Simulation summary

compound  symmetry  system  observed  theory  remark  result
lithium tantalum oxide (LiTaO3)  R-3c, no. 167  -  LiTaO3 (rhombohedral, R3c): formation enthalpy = -1416 kJ/mol (powder, 298 K, oxide melt solution calorimetry with thermochemical cycle)  MACE-MPA-0 (machine-learned potential)  -  heat of formation -2.86 eV atom⁻¹
MnPtTeSe  Pma2  2 + 2 superlattice  -  PBE  -  near-Fermi-level density of states (DOS, window half-width ≈ 0.4 eV) 0.617 states/eV per atom; spin polarisation in the vicinity of the Fermi level -12.54 %; largest single-site spin moment (m_max) 3.800 μB
LiCuClBr  Pm, no. 6  superlattice, 1/1 stacking  -  LDA  -  average electron effective mass 0.28 mₑ
B2 MgAu  Pm-3m  -  -  WC  -  near-Fermi-level density of states (DOS, window half-width ≈ 0.4 eV) 0.274 states/eV per atom
beryllium yttrium niobium germanide (Be2YNbGe2)  P-3m1, no. 164  -  -  PET-OMAD-S (machine-learned potential)  -  compression modulus 127 GPa
TaNbN2  Imm2  1 + 1 superlattice  -  SCAN  -  average electron effective mass 0.48 mₑ
EuTl2 intermetallic  P6_3/mmc, no. 194  -  -  LAK  doubtful: it includes the strain energy of another functional's geometry  heat of formation -0.13 eV atom⁻¹
CoNiGe4  R-3m  -  -  MACE-MPA-0 (machine-learned potential)  -  heat of formation -0.17 eV atom⁻¹
cobalt bromide (CoBr2)  -  2D sheet, bilayer, parallel stacking, Br over Co  -  HSEsol  -  largest single-site spin moment (m_max) 2.634 μB
C15 ZrFe2  Fd-3m  -  formation enthalpy = -75 kJ/mol (298.15 K, value recommended from a review of earlier thermodynamic measurements)  MACE-MPA-0 (machine-learned potential)  -  heat of formation -0.29 eV atom⁻¹
HgZnSiSe2S2  C2, no. 5  superlattice, 1/1 stacking  -  PBE+D3(BJ)+U  -  average electron effective mass 0.19 mₑ
indium telluride (InTe)  -  2D sheet, two monolayers stacked with a 180° twist, tellurium above tellurium  -  r2SCAN+D4  -  E_vac − E_CBM 3.83 eV
WSSe  -  2D sheet, two monolayers stacked with a 180° twist, sulfur above tungsten  -  LDA  -  theoretical minimum direct band gap 1.306 eV
Hf2Ti2CN  I-4m2, no. 119  superlattice, 1/1 stacking  -  AM05  -  near-Fermi-level density of states (DOS, window half-width ≈ 0.4 eV) 0.545 states/eV per atom
Ti2TaNbSi2Ge2  Pmm2, no. 25  superlattice, 2/2 stacking  -  AM05  -  volume 15.6 Å3/atom
MoWS2Se2  P-6m2  1 + 1 superlattice  -  PBE+D3(BJ)  -  volume 18.5 Å3/atom
NiPdGeSi  Pm, no. 6  superlattice, 2/2 stacking  -  PBE  -  volume 14.5 Å3/atom
iridium oxide (IrO2)  -  2D sheet, bilayer, 0° twist, O atop O  -  PBEsol  -  work function 6.42 eV
NiClBr  -  2D sheet, two monolayers stacked with a 180° twist, chlorine above nickel  -  PBE+D3(BJ)  -  unit-cell parameter a 3.550 Å; mean NN distance 2.445 Å; z_max − z_min of the atomic positions 8.628 Å; centre-to-centre interlayer spacing 5.900 Å
Bi2Te2S  -  sheet, two layers, turned 180°, Te over S  -  r2SCAN+rVV10  -  E_vac − E_CBM 4.52 eV
Sr2SeSO6  Pm, no. 6  superlattice, 1/1 stacking  -  PBE  -  theoretical energy band gap 3.87 eV
MnAlSi  P4/nmm  -  -  rSCAN  -  theoretical energy band gap 0.00 eV
Ga2PAs  Cm, no. 8  -  -  PET-OMAD-S (machine-learned potential)  -  volume 21.4 Å3/atom
tungsten rhenium phosphide (WReP2)  Pmm2, no. 25  -  -  PBEsol  -  volume 14.1 Å3/atom